Computed values

TiTaNbN3 [C2] | DFT-r2SCAN | a: 5.310 Å | b-axis lattice constant: 9.345 Å | c: 3.058 Å | density: 9.732 g/cm³ | mean nearest-neighbour distance: 2.139 Å
ThCr2Si2-type PrCo2Si2, biaxially strained by -0.8% in the (001) plane | DFT-PBE | a: 3.917 Å | c: 9.873 Å | density: 6.904 g/cm³ | mean nearest-neighbour distance: 2.440 Å | d_min(Si–first shell): 2.287 Å | maximum first-shell Si–neighbour separation r_max: 2.287 Å
CsCrP2Se7 [C2], uniaxial [100] strain of +0.5% | DFT-PBE | a: 9.275 Å | b-axis lattice constant: 10.28 Å | c: 7.431 Å | density: 3.787 g/cm³ | mean nearest-neighbour distance: 2.397 Å | d_min(P–first shell): 2.209 Å
Hf2GeSiO8 [Pm] | DFT-PBEsol | a: 4.525 Å | b-axis lattice constant: 3.024 Å | c: 9.182 Å | density: 7.739 g/cm³ | mean nearest-neighbour distance: 1.900 Å | lattice parameter β (conventional cell): 90.49 degrees
Sc2AlGaO6 [Cm], biaxially strained by +2.4% in the (010) plane | DFT-PBE | a: 12.24 Å | b-axis lattice constant: 3.055 Å | c: 6.562 Å | density: 3.996 g/cm³ | mean nearest-neighbour distance: 1.958 Å | d_min(Ga–first shell): 1.868 Å
boron nitride [Fmm2] | rev-vdW-DF2 | a: 2.514 Å | b-axis lattice constant: 6.597 Å | c: 4.348 Å | density: 2.286 g/cm³ | mean nearest-neighbour distance: 1.450 Å | d_min(N–first shell): 1.450 Å [experiment: BN (phase not stated): density = 2.25 g/cm³ (ceramic, 0 to 5% porosity)]
Si2CGe [Pm], at 3 GPa | DFT-PBEsol | a: 5.729 Å | b-axis lattice constant: 3.429 Å | c: 6.089 Å | density: 3.909 g/cm³ | mean nearest-neighbour distance: 2.037 Å | d_min(Si–first shell): 1.904 Å
WMoO6 [P4cc], biaxially strained by -1.6% in the (001) plane | DFT-PBEsol | a: 5.116 Å | c: 8.032 Å | density: 5.936 g/cm³ | mean nearest-neighbour distance: 1.807 Å | d_min(W–first shell): 1.746 Å | maximum first-shell W–neighbour separation r_max: 1.891 Å
anti-CdCl2-type cesium monoxide | DFT-PBEsol | a: 4.125 Å | c: 20.65 Å | density: 4.613 g/cm³ | mean nearest-neighbour distance: 2.821 Å | d_min(O–first shell): 2.821 Å | maximum first-shell O–neighbour separation r_max: 2.821 Å [experiment: a = 4.256, c = 18.99 Å (X-ray powder diffraction), density = 4.65 g/cm³ (hexagonal, 298 K)]
dibarium nitride [R-3m], pressurized to 1 GPa | DFT-PBE | a: 3.973 Å | c: 22.20 Å | density: 4.737 g/cm³ | mean nearest-neighbour distance: 2.736 Å | d_min(Ba–first shell): 2.736 Å | maximum first-shell Ba–neighbour separation r_max: 2.736 Å [experiment: Ba2N (R-3m) at ambient pressure: a = 4.029, c = 22.425 Å (293 K, diffraction)]
Ga2PAs [P3m1] | DFT-PBEsol | a: 3.923 Å | c: 19.21 Å | density: 4.773 g/cm³ | mean nearest-neighbour distance: 2.382 Å
Fe3Pt2Co3 [P-4m2], +1% biaxial strain in the (001) plane | DFT-PBE | a: 3.714 Å | c: 7.384 Å | density: 11.98 g/cm³ | mean nearest-neighbour distance: 2.604 Å | d_min(Pt–first shell): 2.592 Å | maximum first-shell Pt–neighbour separation r_max: 2.645 Å
Mg2SnSiN4 [I-4] | DFT-PBE | a: 4.738 Å | c: 8.889 Å | density: 4.184 g/cm³ | mean nearest-neighbour distance: 1.897 Å | d_min(Si–first shell): 1.775 Å | maximum first-shell Si–neighbour separation r_max: 1.775 Å
TaVC [P3m1] | DFT-PBE | a: 3.025 Å | c: 4.743 Å | density: 10.77 g/cm³ | mean nearest-neighbour distance: 2.097 Å
Sr2HoMn3O7 [Pmmm] | PBE+U | a: 3.818 Å | b-axis lattice constant: 4.022 Å | c: 11.68 Å
rock-salt ScN [Fm-3m], at 20 GPa | DFT-r2SCAN | a: 4.391 Å | density: 4.625 g/cm³ | mean nearest-neighbour distance: 2.196 Å | d_min(N–first shell): 2.196 Å | maximum first-shell N–neighbour separation r_max: 2.196 Å | relative change in volume ΔV/V0: -7.698 % [experiment: ScN (B1, Fm-3m) at ambient pressure: density = 4.21 g/cm³; ScN (Fm-3m) at ambient pressure: a = 4.498 Å (powder X-ray diffraction)]